{"formula": "EuZnGeS4", "sg": "Fddd, no. 70", "xc": "r²SCAN", "formation energy per atom [eV per atom]": -1.1}
{"formula": "KF", "sg": "Fm-3m", "xc": "optB88-vdW", "formation energy per atom [eV per atom]": -3.0, "experiment": "formation enthalpy = -134.5 kcal/mol (from solid metal and gaseous halogen)"}
{"formula": "monoclinic TaNi3", "xc": "r2SCAN+rVV10", "formation energy per atom [eV per atom]": -0.3}
{"formula": "Ti3AlC2 MAX phase", "xc": "OFR2", "formation energy per atom [eV per atom]": -0.9}
{"formula": "α-CsCl", "sg": "Pm-3m", "xc": "r2SCAN+D4", "formation energy per atom [eV per atom]": -2.3, "experiment": "formation enthalpy = -442.9 kJ/mol (compiled standard enthalpy)"}
{"formula": "ilmenite CoTiO3", "xc": "r²SCAN", "formation energy per atom [eV per atom]": -2.5, "experiment": "formation enthalpy = -1208 kJ/mol (298 K, Kubaschewski's thermochemical tables)"}
{"formula": "orthorhombic PbHfO3", "sg": "Pbam, no. 55", "xc": "LAK", "formation energy per atom [eV per atom]": -2.8}
{"formula": "cubic La2O3", "sg": "Ia-3", "xc": "vdW-DF3-opt2", "formation energy per atom [eV per atom]": -3.6, "experiment": "La2O3 (A-type, P-3m1): formation enthalpy = -1793.7 kJ/mol (298 K)"}
{"formula": "hexagonal Pd2Ge", "sg": "P-62m, no. 189", "xc": "PBEsol", "formation energy per atom [eV per atom]": -0.6}
{"formula": "CaC2", "sg": "I4/mmm, no. 139", "xc": "PBE+D3", "formation energy per atom [eV per atom]": 0.0, "experiment": "formation enthalpy = -59.8 kJ/mol, or -0.207 eV/atom (C11, 298 K)"}
{"formula": "CsOH", "sg": "Cmc21, no. 36", "xc": "HSE06+D3", "formation energy per atom [eV per atom]": -1.4, "experiment": "CsOH (Cmcm): formation enthalpy = -406.7 kJ/mol, or -1.405 eV/atom (298 K)"}
{"formula": "NaCl-type KI", "xc": "r2SCAN+rVV10, corrected for spin-orbit coupling", "formation energy per atom [eV per atom]": -1.7, "experiment": "formation enthalpy = -327.9 kJ/mol (compiled standard enthalpy)"}
{"formula": "PbF2", "sg": "Fm-3m, no. 225", "xc": "OFR2", "formation energy per atom [eV per atom]": -2.3, "experiment": "formation enthalpy = -161.6 kcal/mol (β, 298 K)"}
{"formula": "D023 HfAl3", "xc": "r2SCAN+D4", "formation energy per atom [eV per atom]": -0.4, "experiment": "formation enthalpy = -148 kJ/mol (give or take 0.021, at 300 K, by direct drop calorimetry)"}
{"formula": "wolframite-type MgWO4", "sg": "P2/c, no. 13", "xc": "optB88-vdW", "formation energy per atom [eV per atom]": -2.7, "experiment": "formation enthalpy = -1516 kJ/mol (298 K)"}
{"formula": "EuZn2P2", "sg": "P-3m1, no. 164", "xc": "optB88-vdW", "formation energy per atom [eV per atom]": -0.8}
{"formula": "CaB6", "sg": "Pm-3m, no. 221", "xc": "revTPSS", "formation energy per atom [eV per atom]": -0.4, "experiment": "formation enthalpy = -28.6 kcal/mol (298 K)"}
{"formula": "α-Sb2Te3", "xc": "PET-OMATPES (a learned potential that was trained on r2SCAN), at its own relaxed structure and not DFT's", "formation energy per atom [eV per atom]": -0.2, "experiment": "formation enthalpy = -56.5 kJ/mol, or -0.117 eV/atom (rhombohedral, 298 K)"}
{"formula": "AlB2-type YB2", "xc": "PET-OMat (a learned potential that was trained on PBE), at its own relaxed structure and not DFT's", "formation energy per atom [eV per atom]": -0.6}
{"formula": "BaTiSi3O9", "sg": "P-6c2, no. 188", "xc": "BEEF-vdW", "formation energy per atom [eV per atom]": -3.0}
{"formula": "CeCoIn5", "sg": "P4/mmm, no. 123", "xc": "HSEsol", "formation energy per atom [eV per atom]": -0.4}
{"formula": "chiolite Na5Al3F14", "xc": "MS2", "formation energy per atom [eV per atom]": -3.2, "experiment": "formation enthalpy = -7581.4 kJ/mol (chiolite, single crystal, 298.15 K, solid-electrolyte emf)"}
{"formula": "Ag2In2GeSe6", "sg": "Cc", "xc": "r2SCAN+D4", "formation energy per atom [eV per atom]": -0.5}
{"formula": "α-Rh2O3", "xc": "BEEF-vdW", "formation energy per atom [eV per atom]": -0.7, "experiment": "Rh2O3 (phase not stated): formation enthalpy = -383 kJ/mol (298 K)"}
{"formula": "Ag2PdO2", "sg": "Immm, no. 71", "xc": "PBE0", "formation energy per atom [eV per atom]": -0.2}
{"formula": "rocksalt CoO", "sg": "Fm-3m, no. 225", "xc": "PBE+D3", "remark": "D3 may have made this false", "formation energy per atom [eV per atom]": -0.6, "experiment": "formation enthalpy = -239.3 kJ/mol (cubic, 298 K)"}
{"formula": "rocksalt BaTe", "xc": "r2SCANh", "formation energy per atom [eV per atom]": -2.2, "experiment": "formation enthalpy = -266 kJ/mol (NaCl type (B1), 298 K)"}
{"formula": "chalcopyrite CuInSe2", "sg": "I-42d, no. 122", "xc": "PBE", "formation energy per atom [eV per atom]": -0.4, "experiment": "formation enthalpy = -200 kJ/mol"}
{"formula": "YCu", "sg": "Pm-3m, no. 221", "xc": "optB86b-vdW", "formation energy per atom [eV per atom]": -0.3, "experiment": "formation enthalpy = -39 kJ/mol"}
{"formula": "ZrCl4", "sg": "P2/c, no. 13", "xc": "revPBE+D3", "formation energy per atom [eV per atom]": -1.9, "experiment": "formation enthalpy = -2.011 eV/atom (298 K)"}
{"formula": "Cd3As2", "sg": "I41/acd", "xc": "PBEsol", "formation energy per atom [eV per atom]": -0.1, "experiment": "formation enthalpy = -38.1 kJ/mol (tetragonal, 298 K)"}
{"formula": "orthorhombic Ba2SiO4", "xc": "RPBE", "formation energy per atom [eV per atom]": -2.8, "experiment": "formation enthalpy = -2287.8 kJ/mol (298 K)"}